Calculated properties

Formula, Space group, System, Functional, Remark, Result, experiment
La3Fe2B2N3, I4/mmm, "(100) surface, 3.6 Å film", r2SCAN+rVV10, -, surface energy per unit area 1.55 J/m², -
BaPdO3, C2/m, "(110) surface, 9.7 Å film", r2SCAN+SOC, -, surface energy per unit area 0.53 J/m², -
Co2NiCu, R3m, "(11-20) surface, 7.4 Å film", HSE06, -, mean density of states in a window of roughly ±0.2 eV centred on E_F 0.212 states/eV per atom; spin polarization P close to the Fermi level 15.90 %; maximum spin magnetic moment on a single atom 2.265 Bohr magnetons, -
CoPtSe₄, "P2/m, no. 10", "freestanding sheet, 3 monolayers", r2SCAN+rVV10, -, mean density of states in a window of roughly ±0.2 eV centred on E_F 0.458 states/eV per atom, -
BeZn₃S₄, "I4̄2m, no. 121", "(100) facet, film thickness 5.2 Å", r²SCAN, -, CBM depth below vacuum 5.16 eV, -
ZnSnSb2, I-42d, -, r²SCAN, "doubtful: the k-mesh, or the interpolation on it, may be too coarse", lattice parameter a 6.363 angstrom; unit-cell parameter c 12.50 angstrom, "a = 6.273, c = 12.546 Å (chalcopyrite, 298 K)"
GaAl2BN4, I-4, "Zn substituting for Ga, 1 in 5", r²SCAN, -, total magnetic moment per cell 1 Bohr magnetons; maximum spin magnetic moment on a single atom 0.113 Bohr magnetons, -
SrMgBiI, "R3̄m, no. 166", -, LDA, -, frequency of the lowest Γ-point optical mode (negative values denote imaginary frequencies) 32.28 cm⁻¹, -
MgTaIr₂, "P4/mmm, no. 123", "neutral tantalum-on-iridium antisite (Ta_Ir), 32-site supercell, all Δμ = 0 relative to the elemental phases", MACE-MPA-0 (machine-learned potential), -, formation energy E_f 1.92 eV, -
ordered Hf₀.₃₇₅Ti₀.₆₂₅Si, "Pm, no. 6", "aluminum dopant on a silicon site (Al_Si) (site 7 of 8), 6.25% Al doping", GGA-PBEsol, -, mean density of states in a window of roughly ±0.4 eV centred on E_F 0.387 states/eV per atom, -
ZrTaCSn, "P3̄m1, no. 164", -, PET-OMAD-S (machine-learned potential), -, frequency of the lowest Γ-point optical mode (negative values denote imaginary frequencies) 62.91 cm⁻¹, -
tantalum diselenide, "C2/m, no. 12", -, rVV10, -, atomic volume 23.0 Å³/atom, TaSe2 (P63/mmc): volume 21.58 Å³/atom (diffraction)
FeRhNi₂, "P4/mmm, no. 123", "copper dopant on an iron site (Cu_Fe), 12.5% Cu doping", GGA-PBEsol, -, lattice parameter a 3.565 angstrom; unit-cell parameter c 3.628 angstrom; average bond length at the dopant site (12 nearest neighbors) 2.550 angstrom; per-atom volume change ΔV/V_0 -0.225 %, -
L12 CrNi₃, -, -, r²SCAN, -, mean density of states in a window of roughly ±0.4 eV centred on E_F 1.159 states/eV per atom; spin polarization P close to the Fermi level 64.81 %; maximum spin magnetic moment on a single atom 2.637 Bohr magnetons, -
Cd₂ZnSSe₂, "Cmc2₁, no. 36", -, RS-DDH, -, calculated widest band gap in the vicinity of the Fermi level 2.090 eV; calculated energy gap between occupied and unoccupied states 2.090 eV, -
RuO2, Pa-3, -, TM, -, mean density of states in a window of roughly ±0.4 eV centred on E_F 0.510 states/eV per atom, -
Bi₃SbSTe₅, "Cm, no. 8", "neutral bismuth monovacancy (V_Bi) (site 2 of 3), 30-atom host supercell", LDA, "doubtful: the moment doesn't fit the electron count, so bands are partly filled on this k-mesh", total magnetic moment per cell 0.720 Bohr magnetons; maximum spin magnetic moment on a single atom 0.179 Bohr magnetons, -
ZrMoZn4, F-43m, "neutral Zn vacancy, 24-atom cell, from the pure elements", BEEF-vdW, -, formation energy E_f 1.67 eV, -
HfTaSe, "P4/nmm, no. 129", "freestanding sheet, 2 monolayers", r2SCAN+D3(BJ), -, cleavage energy 0.71 J/m², -
Sc3ZnO, Pm-3m, -, HSE06, -, mean density of states in a window of roughly ±0.4 eV centred on E_F 0.355 states/eV per atom, -
pyrite-type PbO2, Pa-3, "Ag substituting for Pb, 1 in 8", mBEEF, -, total magnetic moment per cell 0.969 Bohr magnetons; maximum spin magnetic moment on a single atom 0.307 Bohr magnetons, -
hexagonal gallium(II) sulfide, -, -, r2SCAN+D3(BJ), -, calculated band gap 1.86 eV, "band gap 2.52 eV (layered hexagonal, photoconductivity spectroscopy)"
Y3Pt2Ni, P21/m, "Ca substituting for Y (next to 1 Ni and 6 Pt), 1 in 12", r²SCAN, -, energy of substitution 0.77 eV, -
CaTa₂NbO₈, "Cm, no. 8", -, r²SCAN, -, mean density of states in a window of roughly ±0.4 eV centred on E_F 0.266 states/eV per atom; ΔE_mix vs. Cm CaNb₃O₈ and Cm CaTa₃O₈ -12.44 meV atom⁻¹, -